DFT results

formula & space group & system & theory & remark & result & expt. \\
\hline
CdS6Si2Zn & R3, No. 146 & - & HSE06@PBE & - & calculated band-gap energy 2.39 eV & - \\
Ga3InO6 & Cm, No. 8 & -1% uniaxial strain along [100] & vdW-DF2 & - & cell volume per atom 12.7 Å^3/atom & - \\
Cd6Se7Sn2Te & Pm, No. 6 & - & DFT (PBEsol) & - & mass per unit volume 6.917 g/cm3; average nearest-neighbor distance 2.825 Å; cell parameter a 9.921 Å; cell length b 4.099 Å; c lattice constant 9.970 Å; lattice parameter β (conventional cell) 109.5 degrees & - \\
InAl6Sb7 & R3m & - & PET-OMat-S (machine-learned potential) & - & lowest zone-centre optic mode frequency (negative when imaginary) 25.05 1/cm & - \\
zinc-blende BeSe & F-43m & - & GW (G0W0 from PBE) & - & calculated minimum vertical band gap 5.654 eV & smallest direct gap 5.5 eV (zincblende, direct gap at zone centre) \\
CdHgSSe & P3m1, No. 156 & -3% biaxial strain in the (0001) plane, other dimensions held & PET-OMAD-S (machine-learned potential) & - & E_strain 19.67 meV per atom; mean in-plane normal stress in the tension-positive convention -4.176 GPa & - \\
hcp magnesium metal & - & - & PET-MAD-S 1.6 (machine-learned potential) & without LO-TO splitting & highest Γ-point phonon frequency 257 1/cm & highest zone-centre phonon 241 cm⁻¹ (hcp, 290 K, Γ3+ mode, from force-constant fit to measured phonon data) \\
TaNb3C4 & Pmmm & on the lattice of TaNb3N4 & DFT (PBEsol) & - & average nearest-neighbor distance 2.183 Å; C-site bond length averaged over the 6 nearest neighbours 2.190 Å & - \\
CaO2TeTi & P4/mmm, No. 123 & - & DFT (PBE) & - & lowest zone-centre optic mode frequency (negative when imaginary) -431.4 1/cm & - \\
Bi2FeO6Ru & R3, No. 146 & -1.5% biaxial strain in the (0001) plane, other dimensions held & DFT (PBEsol) & - & net spin moment 0.39 Bohr magnetons per atom & - \\
corundum-type titanium sesquioxide & - & +1.5% uniaxial strain along [0001] & DFT (LDA) & doubtful & density of electronic states g(E) within roughly 0.2 eV on either side of the Fermi level 0.452 states/eV per atom & - \\
Si3Sn & P3m1, No. 156 & - & DFT (PBEsol) & - & ΔEf 0.14 eV per atom & - \\
CaHf2O6Sr & Amm2, No. 38 & - & DFT (PBE) & doubtful & directionally averaged hole effective mass (harmonic mean) 1.836 m0 & - \\
Ag3Pt & Pm-3m, No. 221 & - & DFT (PBE) & - & density of electronic states g(E) within roughly 0.2 eV on either side of the Fermi level 0.284 states/eV per atom; mean magnitude of the group velocity on the Fermi surface 8.539 10⁵ m/s & - \\
I2KNa & R-3m, No. 166 & - & PET-MAD-S 1.6 (machine-learned potential) & - & ΔEf -1.72 eV per atom & - \\
F6HfZn & Fm-3m, No. 225 & - & DFT (PBE) & - & average electron effective mass 0.59 m0 & - \\
NiO6Y3 & Cmc2_1, No. 36 & - & DFT (r2SCAN) & - & largest single-site spin moment (m_max) 1.890 μB & - \\
Al3O6Y & R3, No. 146 & - & HSE06@PBE & - & calculated band-gap energy 6.71 eV & - \\
BiLi4Nb2O12Ta & R3, No. 146 & +1.5% uniaxial strain along [0001] & r2SCAN+D3(BJ) & - & calculated minimum vertical band gap 2.561 eV & - \\
GeNb2O8Ta & Pmm2, No. 25 & at 2 GPa & DFT (PBE) & - & calculated band-gap energy 0.00 eV & - \\
rock-salt SnTe & Fm-3m & +0.8% uniaxial strain along [110] & PET-MAD-S 1.6 (machine-learned potential) & - & E_strain 0.246 meV per atom; axial stress under uniaxial loading (tensile positive) 0.294 GPa & - \\
N2SnTi4Zn & P-6m2, No. 187 & - & DFT (LDA) & - & cell volume per atom 13.0 Å^3/atom & - \\
hexagonal AlPdY & P-62m, No. 189 & -3% biaxial strain in the (11-20) plane, other dimensions held & DFT (PBEsol) & - & density of electronic states g(E) within roughly 0.2 eV on either side of the Fermi level 0.698 states/eV per atom & - \\
Al2B3GaN6 & Cm, No. 8 & - & DFT (PBEsol) & - & average electron effective mass 0.60 m0 & - \\
CaSr3 & Pm-3m, No. 221 & - & DFT (PBEsol) & - & calculated band-gap energy 0.00 eV & - \\
CaF2-type cobalt disilicide & - & -1.6% biaxial strain in the (110) plane & DFT (LDA) & - & cell volume per atom 12.1 Å^3/atom & unstrained CoSi2 (Fm-3m): volume 12.87 Å³/atom (diffraction) \\
InN5Sc4 & C2/m, No. 12 & -1% biaxial strain in the (001) plane & SevenNet-l3i5 (machine-learned potential) & - & E_strain 2.921 meV per atom; mean in-plane normal stress in the tension-positive convention -4.041 GPa & - \\
C4Ge2Pb3Sn3 & P3m1, No. 156 & - & DFT (LDA) & - & density of electronic states g(E) within roughly 0.4 eV on either side of the Fermi level 0.211 states/eV per atom & - \\
Ag2Cu3NiSn2 & Pm & -3% uniaxial strain along [010] & DFT (PBE) & - & cell volume per atom 16.0 Å^3/atom & - \\
Be3Na2S4 & P-6m2, No. 187 & -1.2% biaxial strain in the (0001) plane & DFT (PBEsol) & - & cell parameter a 6.874 Å; c lattice constant 4.298 Å; mass per unit volume 1.900 g/cm3; average nearest-neighbor distance 2.194 Å; minimum first-shell distance around S 1.987 Å; longest S bond length in the first coordination shell 2.009 Å & - \\
Al2BrSb & P-6m2, No. 187 & - & r2SCAN+rVV10 & - & density of electronic states g(E) within roughly 0.2 eV on either side of the Fermi level 0.208 states/eV per atom & - \\
Al2CaO6Sn & R32, No. 155 & at 10 GPa & DFT (r2SCAN) & - & cell parameter a 5.133 Å; c lattice constant 12.50 Å; mass per unit volume 5.391 g/cm3; average nearest-neighbor distance 1.908 Å; minimum first-shell distance around Ca 2.204 Å; longest Ca bond length in the first coordination shell 2.204 Å & - \\